Computed values

GGA-PBE gives tetragonal Zn₄BeSe₅ [I4̄m2] a directionally averaged hole effective mass (harmonic mean) of 0.267 mₑ, a shear modulus (VRH average) of 30.45 GPa, a Young's modulus E in the Hill approximation of 78.29 GPa, a C11 of 107.5 GPa and a C12 of 26.59 GPa.
GGA-PBEsol predicts that MgCdZn4O6 [P3m1] has an E_form of -1.58 eV atom⁻¹.
SevenNet-l3i5 (machine-learned potential) predicts that a neutral vacancy on the oxygen sublattice (site 2 of 2) in rhombohedral ordered LiTa₀.₅Nb₀.₅O₃ [R3] (40-atom simulation cell, with respect to the elemental phases) has an E_f of 5.25 eV.
GGA-PBEsol gives SnGe2 [P3m1] an electronic density of states near the Fermi level (within about 0.4 eV) of 0.091 states/eV per atom.
PBE+D3(BJ) predicts that tetragonal copper(II) selenide [P4/nmm] has a cell length a of 3.702 Å, a lattice constant c of 5.225 Å, a theoretical density of 6.609 g cm⁻³, an average nearest-neighbor distance ⟨d_NN⟩ of 2.424 Å and a mean layer spacing of 5.225 Å. Experiment gives CuSe (P63/mmc) a density of 5.99 g/cm³ (298 K).
r2SCAN+D3(BJ) gives a neutral vacancy on the selenium sublattice in 2H-niobium diselenide [P6₃/mmc] (24-atom simulation cell, Nb-rich chemical potentials) an E_f of 0.85 eV.
PET-OMAD-S+D3(BJ) (machine-learned potential) predicts that beta-zirconium nitride chloride has a volume per atom of 16.3 A^3/atom. Experimentally, it has a volume of 17.29 Å³/atom (diffraction).
PET-MAD-S 1.6 (machine-learned potential) gives a nanosheet of ordered W₀.₅Mo₀.₅Te₁.₂₅Se₀.₇₅ an E_form of -0.35 eV atom⁻¹.
GGA-PBE gives Co substituting for Ru in Ru [Fm-3m] (1 in 27) an energy of substitution of 0.34 eV.
DFT-LDA predicts that a nanosheet of hexagonal gallium telluride (1L) has an ionization potential (IP) of 5.47 eV. In experiments on GaTe (C2/m), the ionisation energy is 4.95 eV.
rVV10 gives a nanosheet of rhombohedral chromium silicon telluride [R3̄] (2L) an ionization potential (IP) of 5.16 eV.
HSE06+D3(BJ) predicts that a sheet of GeSSe [P3m1] (3 layers) (remark: doubtful: the step to a band edge, which was taken from another method's bands, may not hold here) has an ionization potential (IP) of 5.78 eV.